Computed values

At the HSE06@PBE level, BO4P in I222, no. 23 (-1.5% [100] uniaxial strain) shows a calculated direct gap Eg,dir of 8.436 eV.

At the PBE level, C2SiZr in P3m1, no. 156 (under biaxial strain of +2% in the (0001) plane) shows a calculated direct gap Eg,dir of 0.947 eV.

At the PBEsol level, cubic CsSnCl3 in Pm-3m shows a calculated direct gap Eg,dir of 0.579 eV. In the lab, it shows an optical gap of 2.83 eV (at room temperature, by diffuse reflectance, on a powder).

At the PBE+D3 level, ZnSnO3 in C2/m (+4.5% uniaxial strain along [001], other dimensions held) shows a calculated direct gap Eg,dir of 0.510 eV. Experimentally, unstrained ZnSnO3 (R-3) has an optical gap of 3.7 eV (at an unstated temperature, by optical absorption).

According to HSE06@PBE, Li2TaSbO6 in P4/m has a calculated direct gap Eg,dir of 4.137 eV.

According to rSCAN, AlN2Sc in R-3m, no. 166 (+2% [11-20] uniaxial strain) has a calculated direct gap Eg,dir of 2.970 eV.

At the PBEsol level, InLi3O2 in R-3m (at 7.5 GPa) shows a calculated direct gap Eg,dir of 1.019 eV.

According to HSE06@PBE, HfO2 in P4_2/nmc, no. 137 (under 3 GPa pressure) has a calculated direct gap Eg,dir of 6.639 eV. Experiment gives HfO2 (phase not stated) at ambient pressure a smallest direct gap of 5.9 eV.

According to HSE06+D3(BJ), AlN in F-43m has a calculated direct gap Eg,dir of 5.495 eV. In experiments on AlN (F-43m), the smallest direct gap is 5.93 eV (film, spectroscopic ellipsometry).

According to GW (G0W0@PBE), rocksalt ClCs in Fm-3m, no. 225 (+1% strain along the [111] axis, no transverse cell relaxation) has a calculated direct gap Eg,dir of 7.629 eV. As measured, unstrained ClCs (ClCs type, Pm-3m) has a band gap of 8.3 eV (mostly low-temperature values).

At the PBE0@PBE level, HfO4Zr in Pc, no. 7 (-1% [100] uniaxial strain) shows a calculated direct gap Eg,dir of 6.506 eV.

At the HSE06@PBE level, AsCaIMg in Pmm2, no. 25 (under biaxial strain of +2% in the (001) plane) shows a calculated direct gap Eg,dir of 2.083 eV.